| Compound | Symmetry | System | Theory | Remark | Result | experiment |
|---|---|---|---|---|---|---|
| ordered Mg₀.₂₅Cd₀.₇₅S | No. 160 | - | PET-MAD-S 1.6 (machine-learned potential) | - | lattice thermal conductivity (κ_xx + κ_yy + κ_zz)/3 at 300 K 8.462 W m⁻¹ K⁻¹; κ_L perpendicular to c at 300 K 9.886 W m⁻¹ K⁻¹; Tr(κ_L)/3 at 300 K with zero isotopic mass variance 8.747 W m⁻¹ K⁻¹ | - |
| V₂FeW | No. 123 | - | GGA-PBEsol | - | electronic DOS in a window of about ±0.4 eV centered on the Fermi energy 0.898 states/eV per atom; maximum zone-centre phonon frequency ω_max of the modelled cell 338.4 cm-1; mixing enthalpy with respect to Pm-3m VW and Pm-3m VFe 30.61 meV per atom | - |
| Rb2NaIrO6 | Fm-3m | - | GGA-PBEsol | - | compression modulus 46 GPa | - |
| ZnIn | No. 194 | - | HSE06 | - | calculated band gap 0.00 eV | - |
| AgMnInTe₃ | No. 1 | +1.5% biaxial strain parallel to (100) | HSE06 | - | net magnetic moment μ 0.00 Bohr magnetons per atom | - |
| ordered Cs₀.₅Rb₀.₅LiS | No. 99 | - | r²SCAN+D4 | - | formation enthalpy -1.42 eV/atom | - |
| CaGa₂S₃Se | No. 1 | - | HSE06 | - | calculated band gap 3.95 eV | - |
| ordered GaP₀.₂As₀.₈ | No. 119 | +0.8% biaxial strain parallel to (001) | SCAN | - | calculated band gap 0.77 eV | unstrained GaP0.2As0.8 (alloy, F-43m): band gap = 1.62 eV (300 K) |
| Mg2Sb3As | C2 | - | optB86b-vdW | - | V/N 28.8 A^3/atom | - |
| ordered K₁.₅Rb₀.₅AgBi | No. 6 | - | r²SCAN | - | average ε_∞ 7.288; direction-averaged n(0) 2.700 | - |
| NaLaSeS | C2/m | - | PET-OMat-S (machine-learned potential) | - | G_Hill 20.29 GPa; Hill Young's modulus E_H 50.97 GPa; maximum zone-centre phonon frequency ω_max of the modelled cell 221.8 cm-1; mixing enthalpy with respect to R-3m NaLaSe₂ and R-3m NaLaS₂ 5.526 meV per atom; polycrystalline Poisson's ratio ν (Hill average) 0.256; polycrystalline longitudinal sound velocity 3.863 km s⁻¹ | - |
| WN₂ (tungsten dinitride) | No. 187 | under biaxial strain of +2.4% in the (10-10) plane, other dimensions fixed | N12-SX | - | calculated lowest direct band-gap energy E_dir 1.868 eV | - |
| NaSr₂NSe | No. 123 | - | HSE06 | - | calculated lowest direct band-gap energy E_dir 0.880 eV; optical transition energy (median) 5.464 eV | - |
| Z-phase NbCrN | - | applied [100]–[001] shear of +4.5% | AM05 | - | electronic DOS in a window of about ±0.2 eV centered on the Fermi energy 0.396 states/eV per atom; energy relative to the unstrained structure 8.421 meV per atom; σ_shear 5.439 GPa | - |
| Ba₅In | No. 123 | -2.4% biaxial strain parallel to (100) | GGA-PBEsol | - | softest optical mode frequency at q = 0 (negative if unstable) 24.68 cm-1 | - |
| post-perovskite magnesium metasilicate | - | uniaxial [010] strain of +2%, laterally clamped | r²SCAN | - | static k value 15.4 | unstrained MgSiO3 (phase not stated): static permittivity = 6 (ceramic, at 1 MHz) |
| KAlTe2 | C2 | on the lattice of KAlSe2 | GGA-PBEsol | without LO-TO splitting | top zone-centre optical mode 408 cm-1 | - |
| Cs2NaFeCl6 double perovskite | Fm-3m | +2.25% shear strain between [001] and [110] | MACE-MPA-0 (machine-learned potential) | - | softest optical mode frequency at q = 0 (negative if unstable) 29.77 cm-1 | - |
| BaPt₄Ga | No. 216 | - | GGA-PBEsol | - | formation enthalpy -0.47 eV/atom | - |
| CsK₂AgO₂ | No. 139 | - | r²SCAN+D3(BJ) | - | calculated lowest direct band-gap energy E_dir 2.047 eV | - |
| ZrTe₂S | No. 11 | - | rVV10 | - | formation enthalpy -0.87 eV/atom | - |
| SrHfPt | No. 129 | - | SevenNet-l3i5 (machine-learned potential) | without LO-TO splitting | top zone-centre optical mode 136 cm-1 | - |
| AlPdAu₆ | No. 139 | - | r²SCAN | - | softest optical mode frequency at q = 0 (negative if unstable) 47.12 cm-1 | - |
| ZrSn₂S₃Se₃ | No. 156 | -0.75% axial strain in the [11-20] direction | rVV10 | - | energy relative to the unstrained structure 0.434 meV per atom; σ_uniaxial (tensile > 0) -0.744 GPa | - |